Computed values

Calculations on AuZn (space group P63/mmc) with GGA-PBEsol yield a mean density of states in a window of roughly ±0.2 eV centred on EF of 0.256 states/eV per atom.
With vdW-DF-C09, we obtain for Sr2TiTaO6 (space group P4/mmm) ([110], [001] shear strain component = +1.5%) a mean density of states in a window of roughly ±0.2 eV centred on EF of 0.197 states/eV per atom, an energy relative to the unstrained structure of 0.761 meV/atom and a shear component of the stress tensor of 1.325 GPa.
With GGA-PBEsol, we obtain for MoReS4 (space group Cm) a mean density of states in a window of roughly ±0.2 eV centred on EF of 0.454 states/eV per atom.
Calculations on NiSe (space group P42/mmc) (+3% uniaxial strain along [001], other dimensions held) with DFT-LDA (remark: doubtful: the average over energy may be far from the value at the Fermi level itself, and can even change the other way) yield a mean density of states in a window of roughly ±0.2 eV centred on EF of 0.779 states/eV per atom.
With GGA-PBE, we obtain for RhFe (space group Pm-3m) (same cell size and shape as CoFe) a mean density of states in a window of roughly ±0.2 eV centred on EF of 1.482 states/eV per atom, a mean Fermi velocity ⟨vF⟩ of 3.620 10⁵ m/s, a spin polarization near EF of -29.20 % and a largest on-site spin moment of 2.392 Bohr magnetons. When unstrained RhFe (Pm-3m) is measured, the ordered moment is 3.3 μB (for Fe, in the antiferromagnetic phase, by neutron diffraction).
Calculations on SnVS3Se (space group P3m1) (at 6 gigapascals) with vdW-DF-cx yield a mean density of states in a window of roughly ±0.2 eV centred on EF of 0.479 states/eV per atom, a spin polarization near EF of -38.02 % and a largest on-site spin moment of 0.389 Bohr magnetons.
Calculations on Mo6NiRh (space group Pm-3) ((110) biaxial strain, ε∥ = +2%, ε⊥ = 0) with GGA-PBE yield a mean density of states in a window of roughly ±0.2 eV centred on EF of 1.323 states/eV per atom, an energy relative to the unstrained structure of 19.31 meV/atom and an average in-plane normal stress (+ tensile, − compressive) of 10.12 GPa.
Calculations on CoZnTe2 (space group P-3m1) (uniaxially strained by +1.5% along [11-20]) with rSCAN yield a mean density of states in a window of roughly ±0.2 eV centred on EF of 0.718 states/eV per atom and a mean Fermi velocity ⟨vF⟩ of 4.180 10⁵ m/s.
Calculations on NaTl-type LiAl (-0.75% equibiaxial strain in (001)) with GGA-PBEsol yield a mean density of states in a window of roughly ±0.2 eV centred on EF of 0.181 states/eV per atom, a mean Fermi velocity ⟨vF⟩ of 5.416 10⁵ m/s, an energy relative to the unstrained structure of 0.397 meV/atom and an average in-plane normal stress (+ tensile, − compressive) of -0.520 GPa.
Calculations on an atomically thin sheet of Hf3VSe8 with revPBE (remark: doubtful: the average over energy may be far from the value at the Fermi level itself, and can even change the other way) yield a mean density of states in a window of roughly ±0.2 eV centred on EF of 0.464 states/eV per atom.
Calculations on MgCu2VO4 (space group P-6m2) with AM05 (remark: doubtful) yield a mean density of states in a window of roughly ±0.2 eV centred on EF of 0.193 states/eV per atom.
Calculations on HfZrCrN3 (space group P3m1) with RPBE yield a mean density of states in a window of roughly ±0.2 eV centred on EF of 0.341 states/eV per atom, a spin polarization near EF of -6.25 % and a largest on-site spin moment of 2.294 Bohr magnetons.